Task: estimate the GGA-PBEsol result for Ge6STe5 [P-3m1] (remark: without LO-TO splitting).
Answer: highest Γ-point phonon frequency 202 cm-1

Q: What does PET-OMat-S (machine-learned potential) give for IGZO [R3m] (biaxially strained by -1% in the (0001) plane)?
A: The lattice thermal conductivity at room temperature, averaged over x, y and z is 17.63 W/(m K), the lattice thermal conductivity κ⊥ (normal to c) at room temperature is 21.18 W/(m K), the c-axis lattice thermal conductivity at room temperature is 10.52 W/(m K) and the lattice thermal conductivity (κxx + κyy + κzz)/3 at room temperature with one isotope per element is 18.07 W/(m K).

Task: estimate the PET-OMat-S (machine-learned potential) result for Ti₂W₄CN₅ [P3m1].
Answer: compression modulus 317 GPa

Q: What does LDA give for VIrCo [P6₃/mmc]?
A: The volume per atom is 11.9 A^3/atom.

Q: What does HISS give for LaCuAs [P63/mmc]?
A: The compression modulus is 92 GPa.

Q: What does GGA-PBEsol give for Co₆ZnGaGe₄ [P6/mmm]?
A: The formation enthalpy is -0.25 eV atom⁻¹.

Task: estimate the r2SCAN+SOC result for double perovskite Ba₂CdWO₆.
Answer: theoretical energy gap 3.42 eV

Q: What does GGA-PBEsol give for Mg₂ScTaO₆ [R3]?
A: The volume per atom is 10.9 A^3/atom.

Task: estimate the SCAN result for cesium hexachloroplatinate [Fm-3m].
Answer: theoretical smallest valence-to-conduction band gap at the same k-point 2.407 eV
As measured, it has an optical gap of 2.16 eV (powder).

Task: estimate the HSE result for CaPtCu₄ [P-6m2].
Answer: frequency of the lowest Γ-point optical mode (negative values denote imaginary frequencies) 95.22 cm-1

Task: estimate the GGA-PBEsol result for CuSc₃N₂S₂ [P-4m2] (in the unit cell of CuIn₃N₂S₂).
Answer: frequency of the lowest Γ-point optical mode (negative values denote imaginary frequencies) 63.69 cm-1

Q: What does HSE give for BaNiCu₂ [R3m]?
A: The theoretical energy gap is 0.00 eV.

Task: estimate the GGA-PBEsol result for InGa₃S₄Te₂ [P1].
Answer: reciprocal of the direction-averaged inverse hole effective mass 0.453 m_e, G_Hill 16.44 GPa, Young's modulus E in the Hill approximation 41.02 GPa, maximum zone-centre phonon frequency ω_max of the modelled cell 371.4 cm-1, energy relative to the composition-weighted average of Ga₂S₂Te and In₂S₂Te in their Cc forms -3.688 meV per atom and Poisson's ratio (Hill) 0.248

Task: estimate the r²SCAN result for Li₃CeBi₂ [P-3m1] (biaxially strained by -0.75% in the (10-10) plane).
Answer: volume per atom 23.9 A^3/atom
In experiments on unstrained Li3CeBi2 (P-3m1), the volume is 23.63 Å³/atom (200 K, diffraction).

Q: What does evGW0@PBEsol give for In₂Ga₄PAs₅ [Pmm2] (ε = -3.6% along [001], all other strain components zero)?
A: The theoretical energy gap is 1.19 eV.

Task: estimate the GGA-PBEsol result for BaP₃ [C2/m] (remark: without LO-TO splitting).
Answer: highest Γ-point phonon frequency 443 cm-1

Q: What does LDA give for cesium hexabromotungstate(V) [R-3m] (biaxially strained by +3% in the (0001) plane)?
A: The electronic DOS in a window of about ±0.2 eV centered on the Fermi energy is 1.084 states/eV per atom, the strain energy is 9.087 meV per atom and the direction-averaged in-plane stress σip (positive for tension) is 1.418 GPa.

Q: What does r²SCAN give for CsLiZnF₆ [P312] (applied [11-20]–[1-100] shear of +4.5%)?
A: The frequency of the lowest Γ-point optical mode (negative values denote imaginary frequencies) is 55.92 cm-1.

Q: What does HSE06+BSE give for r-boron nitride?
A: The lowest direct exciton binding energy is 0.833 eV, the lowest optically allowed excitonic transition energy is 5.194 eV and the n(589 nm) with excitonic effects is 2.205.
Experiment gives BN (cubic, F-43m) a refractive index of 2.12. Experiment gives BN (hBN, P63/mmc) an exciton binding energy of 149 meV, or 0.149 eV (single crystal, optical absorption and cathodoluminescence).

Task: estimate the GGA-PBEsol result for ordered PbGe₀.₅Sn₀.₅ [R-3m] (remark: without LO-TO splitting).
Answer: highest Γ-point phonon frequency 225 cm-1

Q: What does SCAN+rVV10 give for Al₆WO₁₂ [R-3]?
A: The volume per atom is 9.0 A^3/atom.

Q: What does LDA give for Hf2Sn3S10 [P-3m1] (+3.6% shear strain between [11-20] and [0001])?
A: The theoretical energy gap is 0.87 eV.

Q: What does r²SCAN give for MgB₂Se₂S₂ [Cm]?
A: The maximum zone-centre phonon frequency ω_max of the modelled cell is 757.8 cm-1 and the energy relative to the composition-weighted average of MgB₂S₄ and MgB₂Se₄ in their I4/m forms is 6.888 meV per atom.

Task: estimate the optB88-vdW result for 3R-NbS2 [R3m] (+0.5% biaxial strain in the (0001) plane).
Answer: volume per atom 20.0 A^3/atom